First-principles data

ordered NaAlS1.5Te0.5 (C2, No. 5)
functional: MACE-MPA-0 (machine-learned potential)
volume: 25.4 Å³/atom

TiO2 (C2/m)
functional: DFT-PBEsol
volume: 11.6 Å³/atom
lab value: TiO2 (P42/mnm): volume = 10.40 Å³/atom (diffraction)

SrRhSn (P4/nmm, No. 129), uniaxial [110] strain of +1%
functional: DFT-HSE06
volume: 25.9 Å³/atom

NaNbS3 (R-3, No. 148)
functional: AM05
volume: 22.7 Å³/atom

SmRh3C (Pm-3m, No. 221)
functional: DFT-r2SCAN
remark: doubtful: the cell isn't fully relaxed
volume: 14.7 Å³/atom

La3N2Se (C2/m, No. 12)
functional: DFT-PBEsol
volume: 20.8 Å³/atom

AuPd2 (I4/mmm, No. 139)
functional: EAM (force field)
volume: 15.5 Å³/atom

orthorhombic bismuth metasilicate (Cmc2_1, No. 36)
functional: DFT-r2SCAN
volume: 14.0 Å³/atom

C15 ZrCo2 (Fd-3m, No. 227), uniaxial [001] strain of -0.8%
functional: DFT (LDA)
volume: 12.7 Å³/atom
lab value: unstrained ZrCo2 (Fd-3m): volume = 13.89 Å³/atom (diffraction)

BaCrNiAs2 (I-4m2, No. 119), (100) in-plane biaxial strain of +1.2%
functional: DFT-PBEsol
volume: 20.1 Å³/atom

Cu2ScGaSe4 (I-42m, No. 121)
functional: N12
volume: 22.6 Å³/atom

ordered AlP0.5Sb0.5 (R3m, No. 160), (10-10) in-plane biaxial strain of -4.5%
functional: r2SCAN+rVV10
volume: 23.1 Å³/atom